Computed values

compound  symmetry  system  theory  remark  V/N [Å3/atom]  experiment
ordered Zr0.75Ti0.25O2  P-4m2  under 6 GPa  MACE-MPA-0 (machine-learned potential)  -  11  -
YInGa2N4  Pmmm  -  PET-MAD-S 1.6 (machine-learned potential)  -  12  -
SiTi  I-4m2  -  DFT (PBEsol)  doubtful  15  -
ordered Sc0.5Ga0.5N  R-3m  -  DFT (PBE)  -  11  -
VMn3Al2  R-3c  -  DFT (PBE)  -  13  -
ordered Ga0.5Al0.5N  I4_1/amd  -  PET-OMat-S (machine-learned potential)  -  9  -
Sr2YVO6  Fm-3m  -  CHGNet 0.3.0 (machine-learned potential)  -  14  -
Sc2InN3  I4/mmm  under biaxial strain of -1.5% in the (001) plane  WC  -  11  -
Sb  P4/mmm  -  DFT (PBEsol)  -  29  Sb (R-3m): volume 29.96 Å³/atom (4 K, diffraction)
SrTiO3  P4mm  +1.6% biaxial strain in the (001) plane  DFT (PBE)  doubtful: the cell's symmetry or starting geometry may have kept it from a lower structure  12  unstrained SrTiO3 (Pm-3m): volume 11.91 Å³/atom (diffraction)
BaAl4  I4/mmm  at 2 GPa  DFT (PBEsol)  -  22  -
InAlO3  C2/m  -  rSCAN  -  11  -
Zr4Si5P3  Pm  -  PET-OMat-S (machine-learned potential)  -  17  -
Sr3Ir2O7  Ccce  -  DFT (PBEsol)  -  13  -
ZrTa2C3  C2/m  +2.25% biaxial strain in the (001) plane  DFT (PBEsol)  -  12  -
SrCa6Cd  P4/mmm  -  DFT (PBEsol)  -  37  -